Zn2SbAs (P212121, no. 19)
functional: G0W0 with spin-orbit coupling
calculated bandgap energy: 0.44 eV

barite (barium sulphate)
functional: DFT-r2SCAN
calculated bandgap energy: 7.02 eV

FeScRuO5 (P2/m, no. 10)
functional: r²SCAN+U
calculated bandgap energy: 0.19 eV

CsSr4YAs4 (C2/m, no. 12)
functional: DFT-r2SCAN
calculated bandgap energy: 0.70 eV

lithium metaborate (P41212, no. 92)
functional: GW (G0W0@r²SCAN)
calculated bandgap energy: 11.20 eV
measured: LiBO2 (P21/c): optical gap 7.56 eV (vacuum-UV transmission cutoff)

Sc2GeSe5 (Pmm2, no. 25)
functional: r²SCAN+rVV10
calculated bandgap energy: 0.46 eV

Na4CdO3 (Imm2, no. 44)
functional: DD-RSH-CAM with spin-orbit coupling
calculated bandgap energy: 4.40 eV

Ca7La2TbYO9 (Cmmm, no. 65)
functional: r²SCAN0
remark: 4f levels left out
calculated bandgap energy: 0.00 eV

Nd3TiSb5 (P63/mcm, no. 193)
functional: DFT-HSE06
remark: 4f levels left out
calculated bandgap energy: 0.00 eV

Zn2SnSiN4 (Pna21, no. 33)
functional: r²SCAN+rVV10
calculated bandgap energy: 1.71 eV

AuScTe3 (Cm, no. 8), ISPIN = 1
functional: r²SCAN+rVV10
calculated bandgap energy: 0.00 eV

CaLa2As2Te (P3m1, no. 156)
functional: DFT-HSE06
calculated bandgap energy: 0.85 eV